Computed values

Formula & Space group & Case & Method & Result & experiment \\
\hline
BaMn₂P₂ & I4/mmm & - & revTPSS & atomic volume 19.7 Å^3/atom & volume = 21.29 Å³/atom (diffraction) \\
rock-salt RbF & Fm-3m & on the r2SCAN structure & evGW0 & calculated minimum vertical gap between the valence and conduction bands 10.52 eV & band gap = 10.3 eV \\
A15 V₃Ir & - & - & rev-vdW-DF2 & lattice parameter a 4.756 Å & a = 4.785 Å (Cr3Si type) \\
potassium sulphate & Pnma & - & LAK & c33 73.9 GPa; c44 17.4 GPa; c66 24.6 GPa & - \\
orthorhombic barium iodide & - & - & AM05 & lattice parameter a 8.856 Å; b lattice parameter 5.341 Å; cell length c 10.687 Å & a = 8.922, b = 5.304, c = 10.695 Å (quoted from Brackett et al., on the paper's own axes) \\
kesterite-type copper zinc germanium sulfide & - & - & PBE0 & lattice parameter a 5.352 Å; cell length c 10.548 Å & a = 5.342, c = 10.51 Å (X-ray diffraction) \\
Hg₃AsS₄Br & P6₃mc & - & AM05 & atomic volume 26.8 Å^3/atom & - \\
wolframite-type magnesium tungstate & P2/c & - & DFT-r2SCAN & c33 298 GPa; c44 76.7 GPa; c66 43.8 GPa & - \\
KNbO3 & Pm-3m & - & vdW-DF2 & calculated energy band gap 1.53 eV & - \\
monoclinic molybdenum dioxide & P2₁/c & - & revTPSS & net magnetization 0.00 Bohr magnetons per atom & - \\
orthorhombic silicon disulfide & - & - & PET-OMATPES (a learned potential that was trained on r2SCAN), at its own relaxed structure and not DFT's & atomic volume 26.5 Å^3/atom & volume = 24.65 Å³/atom (diffraction) \\
NaCrSi₂O₆ & C2/c & - & vdW-DF2 & atomic volume 11.1 Å^3/atom & volume = 10.46 Å³/atom (diffraction) \\